crystal; space group; functional; result; experimental value
HfWCSn; R3m; r²SCAN; "DOS near EF (about ±0.2 eV) 0.480 states/eV per atom; Fermi velocity averaged over the Fermi surface 5.042 10⁵ m/s"; -
costibite (CoSbS); -; PET-OMat-S (machine-learned potential); cell volume per atom 17.2 A^3/atom; volume 17.15 Å³/atom (diffraction)